2H-ZnSe, substitutional carbon on the selenium site, substituted fraction x = 1/18
functional: hybrid DFT (HSE06)
calculated widest gap near the Fermi level: 1.860 eV
calculated gap between filled and empty levels: 0.000 eV
net spin moment of the cell: 2 μB
largest spin moment on one atom: 0.498 μB
experiment: undoped ZnSe (wurtzite, P63mc): band gap 2.79 eV (0 K)

ZrPdGe (Pnma), (001) facet, 11.5 Å thick
functional: DFT (r2SCAN)
surface energy: 2.24 J/m2

NiSe (R-3m), sheet, 4 layers
functional: DFT-LDA
work function: 4.74 eV

TiAu$_{3}$Zn$_{2}$ (P4/mmm), (110) facet, 10.8 Å thick
functional: r²SCAN+D3(BJ)-ATM
remark: doubtful
spin polarisation near the Fermi level: 21.05 %

Ti$_{2}$TaRuAl$_{4}$ (Pmm2)
functional: HSE03
density of states within about 0.4 eV of the Fermi level: 0.528 states/eV per atom

Ba$_{2}$F$_{5}$ (Ibam)
functional: optB88-vdW
density of states within about 0.4 eV of the Fermi level: 1.117 states/eV per atom

AgCrTiS$_{4}$ (P2/m), substitutional nickel on the chromium site, substituted fraction x = 1/4
functional: PBEsol+DMFT
largest lasting moment of a d shell in the paramagnet: 3.035 μB
largest instantaneous moment of a d shell: 3.273 μB

Na$_{2}$MnSnSe$_{4}$ (P-4), neutral missing sodium atom (site 1 of 2), supercell size: 32 atoms, reference: pure elements
functional: rMS-RPBEl
remark: doubtful: it includes the strain energy of another functional's geometry
formation energy: 2.29 eV

3R-CaGe2 (R-3m), (11-20) surface, 3.9 Å film
functional: DFT (r2SCAN)
density of states within about 0.2 eV of the Fermi level: 0.370 states/eV per atom

GeP (R-3m), freestanding sheet, 2-layer
functional: HSE06+D3(BJ)
calculated smallest direct gap: 2.345 eV
experiment: bulk GeP (C2/m): band gap 0.9 eV

MgNiP (P4/nmm), (100) facet, 9.4 Å thick
functional: SCAN+rVV10
density of states within about 0.2 eV of the Fermi level: 0.578 states/eV per atom

NbCrN (P4/nmm), (110) surface, 6.4 Å film
functional: mBEEF
remark: doubtful: it includes the strain energy of another functional's geometry
surface energy: 2.12 J/m2